With r²SCAN+rVV10, we obtain for Li₂PbRuCl₈ [P1̄, #2] a conduction-band effective mass along c of 1.9 mₑ and an electron mass 18° off the [11̄0] direction of 33 mₑ.

In experiments on Sr2InTaO6 (P21/c), the band gap is 3.84 eV (powder, diffuse reflectance). Calculations on Sr₂InTaO₆ [C2/m, #12] with HSE06 yield a theoretical direct band gap of 5.75 eV, a theoretical E_gap with SO coupling of 5.73 eV and a theoretical minimum direct band gap with spin-orbit coupling of 5.73 eV.

Calculations on La₂Ni₃ZnP₄ [P4̄m2, #115] with r2SCAN yield a plasma energy of 2.92 eV, a Fermi-surface rms average of vF of 4.05 ×10⁵ m/s, a ρ·λ of 25.0 ×10⁻¹⁶ Ω m², a minimum unscreened plasma frequency of 2.62 eV, a highest plasma frequency ωp in any direction of 3.06 eV and an electrical resistivity times electron mean free path (ρ·λ) for transport along the best axis of 23.6 ×10⁻¹⁶ Ω m².

With r²SCAN+rVV10, we obtain for SbTeI [C2/m, #12] a 44 component of the elastic stiffness tensor in Voigt notation of 6.5 GPa, a 55 component of the elastic stiffness tensor in Voigt notation of 9.2 GPa, a 66 component of the elastic stiffness tensor in Voigt notation of 10.2 GPa, a 15 component of the elastic stiffness tensor in Voigt notation of 1.4 GPa, a 25 component of the elastic stiffness tensor in Voigt notation of 2.4 GPa and a 35 component of the elastic stiffness tensor in Voigt notation of 2.0 GPa.

Calculations on α-AlO(OH) with r2SCAN yield an average QTAIM charge of Al of 2.59 e, an average QTAIM charge of O of -1.61 e and an average QTAIM charge of H of 0.64 e.

Calculations on V₂GaN [R3m, #160] with r2SCAN yield an unscreened Drude plasma energy of 3.40 eV, a lowest principal unscreened plasma frequency of 2.12 eV, a position of the lowest plasmon resonance of 16.59 eV, a solar absorptance αs (opaque) of 45 %, a light transmittance τv of a 10 nm layer of 26 % and a width of the hyperbolic region of 0.00 eV.

With r2SCAN, we obtain for Zr₄FeCo₃ [I4/mmm, #139] a formation energy from the elements of -0.26 eV atom⁻¹.

With r2SCAN, we obtain for Re₃S₄Cl [P2₁/c, #14] an electron effective mass m* of 2.40 mₑ.

With r2SCAN, we obtain for Sc4RhPt2 [R-3m] a compression modulus of 122 GPa.

Calculations on NiPu₂ZrS₅ [Cmc2₁, #36] with HSE06 yield a theoretical direct band gap of 0.37 eV.

Calculations on Rb₂CuRhCl₆ [Fm3̄m, #225] with r2SCAN yield a hull distance of 16 meV per atom, a crystal binding energy relative to isolated atoms of 3.26 eV atom⁻¹ and a ρ of 3.93 g/cm3.

With r2SCAN, we obtain for CaIr₄Si₂ [P4₂/mnm, #136] an interband ε2 at 0.5 eV of 43, an interband ε2 at 0.75 eV of 27, an interband ε2 at 1 eV of 23, an interband ε2 at 1.25 eV of 23, an interband ε2 at 1.5 eV of 23 and an interband ε2 at 2 eV of 21.